| crystal | space group | case | theory | result | experiment |
|---|---|---|---|---|---|
| trigonal Al2InP2As | #156 | - | optB88-vdW | atomic volume 23.4 Å³/atom | - |
| LiF | Fm-3m | - | HSE06@PBE | calculated band-gap energy 11.04 eV | band gap 13.7 eV (single crystal, optical absorption) |
| Co8GeSi3 | Pm | - | PET-OMat-S (machine-learned potential) | atomic volume 10.9 Å³/atom | - |
| monoclinic Co3PtGe2Si2 | #6 | -2% uniaxial strain parallel to [001] | r2SCAN meta-GGA | electronic density of states near the Fermi level (within about 0.2 eV) 0.415 states/eV per atom; ΔE vs. the undeformed cell 3.560 meV/atom; σ_uniaxial (tensile > 0) -4.004 GPa | - |
| hcp Mg | - | - | GGA-PBE | atomic volume 22.9 Å³/atom | volume 23.24 Å³/atom (diffraction) |
| tetragonal GaSrLiP2 | #119 | +1% uniaxial strain parallel to [110] | SevenNet-l3i5 (machine-learned potential) | atomic volume 20.2 Å³/atom | - |
| Ga3Al3N4Sb2 | P3m1 | - | rev-vdW-DF2 | atomic volume 15.7 Å³/atom | - |
| monoclinic ZrCu | #8 | +2% (010) biaxial strain | PET-OMAD-S (machine-learned potential) | atomic volume 17.2 Å³/atom | - |